Q: What does EAM (force field) give for L21 AlCu2Ti?
A: The min. optical phonon freq. at Γ (imag. as negative) is 152.5 1/cm.

Task: estimate the HSE03 result for B2 RhAl (Pm-3m) (-2% biaxial strain in the (110) plane) (remark: without LO-TO splitting).
Answer: highest Γ-point phonon frequency 326 1/cm

Q: What does r2SCAN give for ordered In0.5Al0.5Sb (R3m)?
A: The energy relative to the P-4m2 phase is 6.25 meV/atom.

Q: What does HSE06 give for FeYSi (P4/nmm)?
A: The mean atomic volume is 17.4 A^3/atom.

Task: estimate the LDA result for YGe2 (P6/mmm).
Answer: N(E) within ~0.2 eV of E_F 0.449 states/eV per atom and Fermi velocity averaged over the Fermi surface 7.229 10⁵ m/s

Task: estimate the PBEsol result for CdBa2O3 (Immm).
Answer: ΔH_f -2.07 eV atom⁻¹

Task: estimate the r2SCAN+D3(BJ)-ATM result for Mo5TiSi4 (P4/mmm).
Answer: mean atomic volume 14.2 A^3/atom

Q: What does r2SCAN give for hcp Pd (remark: without LO-TO splitting)?
A: The highest Γ-point phonon frequency is 213 1/cm.

Q: What does PBEsol give for In6AsP2Sb3 (C2/m)?
A: The mean atomic volume is 24.2 A^3/atom.

Q: What does PET-MAD-S 1.6 (machine-learned potential) give for Mg2Cd3SSe4 (R3m) (+1.5% biaxial strain in the (0001) plane)?
A: The strain energy per atom is 3.262 meV/atom and the mean in-plane stress σ_∥ (positive = tensile) is 1.284 GPa.

Task: estimate the HSE06 result for Ca3SiO (Imma).
Answer: mean atomic volume 20.8 A^3/atom
Experimentally, Ca3SiO (Pnma) has a volume of 20.98 Å³/atom (diffraction).

Q: What does r2SCAN give for Cd8PdNi3 (Pm-3m) (remark: doubtful)?
A: The N(E) within ~0.4 eV of E_F is 0.428 states/eV per atom.

Q: What does r2SCAN give for Al2Ru (I4/mmm) (remark: without LO-TO splitting)?
A: The highest Γ-point phonon frequency is 457 1/cm.

Q: What does PBEsol give for SrSiO3 (Pm-3m) (external pressure of 10 GPa)?
A: The theoretical smallest direct gap is 4.287 eV.

Task: estimate the PBEsol result for NiRuGe (P4/nmm).
Answer: min. optical phonon freq. at Γ (imag. as negative) 93.28 1/cm

Task: estimate the HSE06 result for Ag2ZnIn (Fmmm).
Answer: mean atomic volume 18.2 A^3/atom

Task: estimate the mBEEF result for CuPdSr2 (R3m).
Answer: N(E) within ~0.2 eV of E_F 0.657 states/eV per atom and Fermi velocity averaged over the Fermi surface 4.853 10⁵ m/s

Task: estimate the r2SCAN result for Au2LaGe2 (I4/mmm).
Answer: mean atomic volume 20.9 A^3/atom

Q: What does r2SCAN give for ordered Mo0.5W0.5O3 (P-1)?
A: The conduction-band effective mass is 0.82 m_0.

Task: estimate the PBEsol result for CaSrRa2Br8 (C2/m) (+3% [010] uniaxial strain).
Answer: min. optical phonon freq. at Γ (imag. as negative) -38.13 1/cm, average electronic part of the relative permittivity 3.449 and direction-averaged n(0) 1.857

Task: estimate the MACE-MPA-0 (machine-learned potential) result for Al4Cu2Ni (I4/mmm).
Answer: ΔH_f -0.25 eV atom⁻¹

Task: estimate the optB88-vdW result for ScO2 (C2/m) (-1.5% [100] uniaxial strain).
Answer: strain energy per atom 1.727 meV/atom and tension-positive uniaxial stress -3.448 GPa

Q: What does r2SCAN+D3(BJ)-ATM give for Ca2LiPSe (P4/mmm)?
A: The average electronic part of the relative permittivity is 6.022 and the direction-averaged n(0) is 2.454.

Task: estimate the PBEsol result for ZnRu2W (Fm-3m) (external pressure of 5 GPa) (remark: without LO-TO splitting).
Answer: highest Γ-point phonon frequency 254 1/cm

Task: estimate the rev-vdW-DF2 result for Al2In2PAs3 (P-4m2) (under biaxial strain of +2% in the (110) plane, other dimensions fixed).
Answer: strain energy per atom 8.373 meV/atom and mean in-plane stress σ_∥ (positive = tensile) 2.500 GPa

Q: What does r2SCAN give for LuCuIn3 (I4mm)?
A: The ΔH_f is -0.22 eV atom⁻¹.

Q: What does rMS-RPBEl give for AlNb2C (R-3m) (under biaxial strain of +3% in the (0001) plane, other dimensions fixed)?
A: The N(E) within ~0.2 eV of E_F is 0.537 states/eV per atom and the Fermi velocity averaged over the Fermi surface is 4.223 10⁵ m/s.

Task: estimate the PBEsol result for MnCoPtAu (Pmmm) (remark: not the ground state; doubtful: the run may have ended in a false, metastable or unconverged electronic or spin state).
Answer: magnetization M 0.36 μB per atom

Q: What does optPBE-vdW give for MoAs2 (C2/m) (external pressure of 5 GPa)?
A: The N(E) within ~0.2 eV of E_F is 0.372 states/eV per atom.

Task: estimate the PET-MAD-S 1.6 (machine-learned potential) result for half-Heusler PtHfGe.
Answer: mean atomic volume 19.1 A^3/atom

Task: estimate the PBEsol result for ordered Sn2.5Si1.5C (R3m).
Answer: mass density 5.870 g/cm^3, mean nearest-neighbour distance 2.374 Å, lattice constant a 3.232 Å, length of lattice vector c 65.85 Å and d_avg (Sn site to first-shell neighbours) 2.724 Å

Task: estimate the SevenNet-l3i5 (machine-learned potential) result for GaBa3O (Pm-3m).
Answer: mean atomic volume 33.4 A^3/atom